* ScGaTiO5 (Pnma), no spin: r2SCAN+U mean atomic volume 11.8 Å^3/atom
* orthorhombic Sc₃Se₄ (Cmmm, No. 65), spin-restricted: r2SCAN+rVV10 mean atomic volume 22.4 Å^3/atom
* orthorhombic LiGd₂HI₄ (Pmma, No. 51): DFT-r2SCAN mean atomic volume 28.6 Å^3/atom
* monoclinic Mg₃Mn₂N₄ (C2/c, No. 15): DFT-r2SCAN mean atomic volume 10.6 Å^3/atom
* monoclinic Li₃AlF₆ (C2/m, No. 12): DFT-r2SCAN mean atomic volume 9.5 Å^3/atom
* triclinic Rb₁₀MnGa₉O₂₀(OH)₄ (P1, No. 1): r2SCAN+rVV10 mean atomic volume 15.3 Å^3/atom
* monoclinic CaAgCoF₆ (Pc, No. 7): r2SCAN+U mean atomic volume 12.9 Å^3/atom
* orthorhombic Mn₃GeC (Cmcm, No. 63): DFT-r2SCAN mean atomic volume 11.8 Å^3/atom; vs measured: Mn3GeC (I4/mcm): volume = 11.68 Å³/atom (diffraction)
* tetragonal MnTi₂₅O₅₂ (I4̄, No. 82): r2SCAN+U mean atomic volume 11.4 Å^3/atom
* Ba3Mn4Zn4As4Te5 (P-4m2): DFT-r2SCAN mean atomic volume 26.9 Å^3/atom
* orthorhombic BaCuTiTe₃ (Cmcm, No. 63): DFT-r2SCAN mean atomic volume 28.6 Å^3/atom
* monoclinic Ca₂SbN₃ (C2/m, No. 12): DFT-r2SCAN mean atomic volume 13.4 Å^3/atom
* monoclinic SrAl₂ZrO₆ (C2/c, No. 15): DFT-r2SCAN mean atomic volume 12.8 Å^3/atom
* monoclinic Cd₃InCr₈AsS₁₅ (Pm, No. 6): DFT-r2SCAN mean atomic volume 19.6 Å^3/atom
* monoclinic PdTe₅ (P2/m, No. 10): r2SCAN+rVV10 mean atomic volume 28.6 Å^3/atom
* monoclinic SrCaSc₂O₅ (P2₁/m, No. 11): DFT-r2SCAN mean atomic volume 12.9 Å^3/atom
* monoclinic Zn₃CoTe₅ (Pm, No. 6): r2SCAN+rVV10 mean atomic volume 26.4 Å^3/atom
* tetragonal MnO (P4/nmm, No. 129): r2SCAN+U+rVV10 mean atomic volume 11.8 Å^3/atom; vs measured: MnO (Fm-3m): volume = 11.02 Å³/atom (diffraction)
* hexagonal PtTi₄N₃ (P6̄m2, No. 187): DFT-r2SCAN mean atomic volume 11.1 Å^3/atom
* monoclinic Ca₂Ga(CN₂)₂N (Pm, No. 6): DFT-r2SCAN mean atomic volume 13.3 Å^3/atom
* tetragonal Cs₂AgAlAs₂ (P4₂/m, No. 84): r2SCAN+rVV10 mean atomic volume 32.1 Å^3/atom
* tetragonal NaInS₂ (P4̄m2, No. 115): DFT-HSE06 mean atomic volume 26.7 Å^3/atom; vs measured: NaInS2 (R-3m): volume = 20.76 Å³/atom (diffraction)
* BiP2O6F (P21): r2SCAN+rVV10 mean atomic volume 14.3 Å^3/atom
* Fe5ZnN2 (Cmmm): DFT-r2SCAN mean atomic volume 10.5 Å^3/atom